Computed values

Within DFT-PBEsol, AgPd2Ca3 in P4/mmm, No. 123 is found to have a bulk modulus B_0 of 55 GPa.
A neutral vacancy on the boron sublattice (next to 4 P) in AlB3P3As in Pm, No. 6 (supercell of 32 atoms) was studied in DFT-r2SCAN, where its computed largest spacing between adjacent energy levels near the Fermi level equals 0.645 eV and its computed HOMO-LUMO gap equals 0.000 eV.
ordered CsNa0.5Li0.5Se in P-4m2, No. 115 was studied in DFT-r2SCAN, where its bulk modulus B_0 equals 21 GPa.
Within r²SCAN+D3(BJ), a substitutional indium impurity at the hafnium site in Pt2SnHfSe8 in P2/m, No. 10 (on 1 of 4 sublattice sites) is found to have an a-axis length of 6.439 Å, a b-axis length of 3.782 Å, a c of 11.48 Å, an average nearest-neighbor distance at the 6-coordinate dopant site of 2.750 Å and a relative change in volume per atom of -1.748 %.
The (111) surface of Ca6Mg2N in Fm-3m (17.7 Å film) was studied in HSEsol, where its computed E_g equals 0.00 eV.
A neutral Se vacancy (site 2 of 2) in Pt3S2Se2Te2 in Cm (36-atom cell) was studied in rVV10 (remark: doubtful: it relaxed to a cell whose proportions differ from the given one's by over 8%), where its density of states within about 0.4 eV of the Fermi energy equals 0.354 states/eV per atom.
Within DFT-PBEsol, SrRuIrGa2 in I-4m2 is found to have a density of states within about 0.2 eV of the Fermi energy of 0.644 states/eV per atom.
Ni2Zr2Sb in P4/mbm, No. 127 was studied in MACE-MPA-0 (machine-learned potential), where its lowest zone-centre optic mode frequency (negative when imaginary) equals 89.81 cm^-1.
Within DFT-HSE06, Cu2GeS3 in Cmc21 is found to have a computed E_g of 1.65 eV. Experimentally, Cu2GeS3 (Cc) has a band gap of 1.59 eV (exciton photoluminescence).
Within MACE-MPA-0 (machine-learned potential), Cr8V in I4/mmm, No. 139 is found to have a Hill-averaged shear modulus G_H of 122.2 GPa, a Hill-averaged Young's modulus of 311.0 GPa, a single-crystal elastic constant C11 of 472.1 GPa, a single-crystal elastic constant C12 of 106.9 GPa, a single-crystal elastic constant C13 of 105.7 GPa and a single-crystal elastic constant C33 of 471.3 GPa.
A sheet of O3-cobalt dioxide (2L) was studied in DFT (LDA), where its computed E_g equals 0.00 eV.
A sheet of zirconium disulfide (ZrS2) in R-3m, No. 166 (2L) was studied in r²SCAN+D3(BJ)-ATM, where its m_e* equals 0.51 m_e.
A substitutional carbon impurity at the phosphorus site in a sheet of CaPS3 (on 1 of 6 sublattice sites) was studied in DFT-r2SCAN, where its total spin moment per cell equals 1 μB.
Within PBEsol+D3(BJ), RbCsHOCl in Cm, No. 8 (remark: doubtful: it includes the strain energy of another functional's geometry) is found to have a ΔE_f of -1.68 eV atom⁻¹.
a (001)-oriented HfAu surface in P4/nmm, No. 129 (6.3 Å slab) was studied in DFT-PBEsol, where its electron work function equals 4.25 eV.
Within DFT-PBEsol, a substitutional nickel impurity at the palladium site (10-fold site) in Pd12Ca in P6/mmm, No. 191 (on 1 of 36 sublattice sites) is found to have a density of states within about 0.4 eV of the Fermi energy of 1.419 states/eV per atom, a spin polarization near the Fermi level of -3.66 % and a largest atomic spin magnetic moment of 0.607 μB.
ordered BaSrSi0.5Ge0.5 in P-4m2, No. 115 was studied in DFT-HSE06, where its computed E_g equals 0.54 eV.
Within OFR2, a substitutional gold impurity at the palladium site (next to 4 Ag and 8 Pd) in AgPd6Hf in P4/mmm, No. 123 (on 1 of 24 sublattice sites) is found to have a density of states within about 0.4 eV of the Fermi energy of 0.744 states/eV per atom.
Within DFT-PBEsol, a neutral vacancy on the nitrogen sublattice (site 3 of 4) in WZr3N6 in Cmc21, No. 36 (supercell of 40 atoms) is found to have a mean radial displacement of the defect's first coordination shell (positive outward) of 0.136 Å and a max. displacement of host atoms of 0.163 Å.
Within DFT-PBEsol, a substitutional bromine impurity at the sulfur site (3-fold site) in HfCuTlS3 in Cmcm, No. 63 (on 1 of 18 sublattice sites) is found to have a substitutional energy of 0.62 eV.
Sn6Pd4La in I-42m, No. 121 was studied in r²SCAN+D3(BJ), where its volume per atom equals 22.3 Å3/atom.
A substitutional zinc impurity at the copper site in CuNi2Ru in Cm, No. 8 (on 1 of 9 sublattice sites) was studied in DFT-PBEsol, where its density of states within about 0.4 eV of the Fermi energy equals 1.350 states/eV per atom, its spin polarization near the Fermi level equals -14.36 % and its largest atomic spin magnetic moment equals 0.387 μB.
Within r²SCAN+SOC, SrAu2Sn2 in P21/m (remark: doubtful: it includes the strain energy of another functional's geometry) is found to have a ΔE_f of -0.60 eV atom⁻¹.
Within BEEF-vdW, a (100)-oriented Pd6LaTe2 surface in I4mm, No. 107 (6.2 Å slab) is found to have a density of states within about 0.2 eV of the Fermi energy of 0.565 states/eV per atom.